Computed values

As measured, unstrained Lu2Si2O7 (C2/m) has an optical gap of 7.15 eV (10 K, exciton peak in synchrotron VUV luminescence excitation). We ran optB88-vdW on lutetium disilicate (C2/m) (+3% biaxial (001) strain at constant perpendicular cell length) and found that its calculated smallest valence-to-conduction band gap at the same k-point is 4.468 eV. When a 2D form of GST-124 (uniaxial strain of -1% in the sheet plane, transverse to the shortest primitive vector) is calculated with rSCAN, the calculated smallest valence-to-conduction band gap at the same k-point is 0.610 eV. When Zr4PtZn (C2/m) (uniaxial ε_[100] = +3%, ε_⊥ = 0) is calculated with GGA-PBEsol, the calculated E_gap is 0.0 eV. When a 2D form of Bi2Te2Se (both in-plane lattice constants changed by +0.8%) is calculated with PET-MAD-S 1.6 (machine-learned potential), the lowest optical-branch frequency at the BZ center (negative for an imaginary mode) is 32.57 cm⁻¹.